Benchmark for NiNb2O6 (Pbcn)

Static dielectric constant: calculated: r2SCAN+U, with HSE06's ε∞ 23; PBEsol+U 23.9 | experiment: 21 (ceramic, at 6.5 GHz); 22.6 (ceramic, at microwave frequencies)
Volume: calculated: r2SCAN meta-GGA 11.12 Å³/atom; DFT (PBEsol) 10.9 Å³/atom; LAK 11.46 Å³/atom; RPBE 11.75 Å³/atom; AM05 10.95 Å³/atom; DFT-LDA 10.55 Å³/atom; r2SCAN+rVV10 11.01 Å³/atom; DFT (PBE) 11.38 Å³/atom; HSE06 hybrid DFT 11.15 Å³/atom; vdW-DF2 12.01 Å³/atom; r2SCAN+D4 11.14 Å³/atom; optB86b-vdW 11.1 Å³/atom; rev-vdW-DF2 11.14 Å³/atom; PBE0 11.14 Å³/atom | experiment: 11.09 Å³/atom (diffraction); 11.16 Å³/atom (diffraction)
Band gap: calculated: r2SCAN with its own U and V, on the r2SCAN+U structure 4.63 eV; TASK, on the r2SCAN+U structure 2.26 eV; PBE0 5.04 eV; DFT-LDA 0.84 eV; rVV10 1.43 eV; HSEsol 4.05 eV; r2SCAN meta-GGA 2.41 eV; B3LYP, on the r2SCAN+U structure 4.24 eV; r2SCAN+D3 2.39 eV; HSE06, on the r2SCAN+U structure 4.15 eV; revTPSS 1.72 eV; PBEsol-1/2, on the r2SCAN+U structure 1.35 eV; HSE06 hybrid DFT 4.15 eV; DFT (PBEsol) 1.16 eV | experiment: 2.2 eV (columbite-type orthorhombic)
Highest zone-center phonon (calculated without LO-TO splitting): calculated: PBEsol+U 868 cm⁻¹; r2SCAN+U 878 cm⁻¹ | experiment: 882 cm⁻¹ (columbite, orthorhombic, powder, 300 K, micro-Raman)